DFT results

Au₂PdMn₆ (I4/mmm, #139); r²SCAN; largest atomic moment: 4.00 μB; magnetisation: 0.00 T; size of the spin polarisation at Fermi level: 0.0 %; lead of parallel spins over the best other order: -351 meV per magnetic atom
PbMnO4 (I41md); a test of r2SCAN+U's magnetic order (no splitting calculated); mean altermagnetic splitting in HSE06: 0.000 eV
NaYSn (P63/mmc); GGA-PBE; volume: 27 Å³/atom
NaNiF3 (Pm-3m); r2SCAN linear response; magnon bandwidth by linear response: 127 meV; Curie-Weiss temperature by linear response: -468 K; magnon speed by linear response: 44.0 km/s [experimental value: NaNiF3 (orthorhombic, Pnma): Curie-Weiss temperature -280 K]
TiH₃ (Fm-3m, #225); r²SCAN; largest atomic moment: 0.34 μB; magnetisation: 0.27 T; size of the spin polarisation at Fermi level: 11 %; lead of parallel spins over the best other order: 6 meV per magnetic atom
Ni₄TiZrSi₄ (P4/mmm, #123); r²SCAN; magnetic moment: 0.0 μB/atom
PdCo₂Nb (I4/mmm, #139); r²SCAN; formation energy: -0.1 eV/atom
MgZnMn3Ti3O12 (R3); r²SCAN; calculated least direct gap: 1.09 eV
InHoH (P4/mmm, #123); r²SCAN; formation energy: -0.3 eV/atom
BaLa2ThO6 (P-3m1); r²SCAN; formation energy: -3.6 eV/atom
ZrC (P63/mmc); GGA-PBE; shear modulus: 107 GPa; Young's modulus: 271 GPa [experimental value: ZrC (Fm-3m): shear modulus 172 GPa (single crystal, 298 K, carbon-deficient, C/Zr 0.89-0.94); ZrC (cubic, Fm-3m): Young's modulus 414 GPa]
VO(AsO4) (P4/n), element: Li; r2SCAN+U; mean binding energy of Li in the voids: 3.60 eV per atom; mean voltage on filling with Li: 3.60 V; swelling on filling with Li: 10.0 %; Li atoms taken up per formula unit: 1; energy above rivals once filled with Li: 17 meV per atom
CuMo3Se3 (P63/m); derived from a Pourbaix diagram (r2SCAN, with tabulated energies of ions and oxides); largest driving force per Mo atom to decompose in water at pH 0 from −0.2 to 0.2 V: 1.13 eV
Nb₃YO₆ (P6₃22, #182); GGA-PBE; formation energy: -2.7 eV/atom
Ir₂MnHf (Fm-3m, #225), transition: Curie; PBE force theorem, mean field; mean-field Curie temperature by the force theorem: 267 K
BOBr (P6₃/m, #176); r²SCAN; density: 2.69 g/cm³; energy above competing phases: 24 meV/atom; cohesive energy: 5.10 eV/atom